DFT results

1. Zr₃S₄Te₂ (P3m1), pressure: 3 GPa: rev-vdW-DF2 calculated bandgap 0.0 eV
2. Sn₃SeTe₂ (I4/mmm), pressure: 3 GPa: HSE06 hybrid DFT calculated bandgap 0.0 eV
3. C₆H₄ClNO₂ (P1̄), pressure: 1.5 GPa: HISS calculated bandgap 4.8 eV
4. MoHgF₆ (P6₃/mmc): DFT-LDA calculated bandgap 0.6 eV
5. PbFe₂ (P3̄m1): DFT (PBEsol) calculated bandgap 0.0 eV
6. C₆HF₂N₃O₆ (C2), pressure: 1.5 GPa: evGW0@PBEsol calculated bandgap 5.9 eV
7. ZrClI₃ (P6₃mc): r2SCAN+D3(BJ) calculated bandgap 2.9 eV
8. wurtzite CdTe (P63mc), +1.2% shear strain between [11-20] and [1-100]: DSH calculated bandgap 1.7 eV [experimental value: CdTe (P63mc): band gap 1.47 eV (film, UV-Vis absorption)]
9. KGaGeO4 (I-4), -3% uniaxial strain along [110]: HSE06 hybrid DFT calculated bandgap 3.8 eV
10. WVS₃Se (P3m1), pressure: 6 GPa: PBEsol+DMFT calculated bandgap 0.0 eV
11. PbIn₂HgI₃Cl (P1), Cm-type order, 42% pairs of dissimilar atoms: DFT (PBEsol) calculated bandgap 0.9 eV
12. Ga₂Cd₂O₅ (R3m), sheared by +1.8% between the [0001] and [112̄0] axes: HSE06 hybrid DFT calculated bandgap 1.3 eV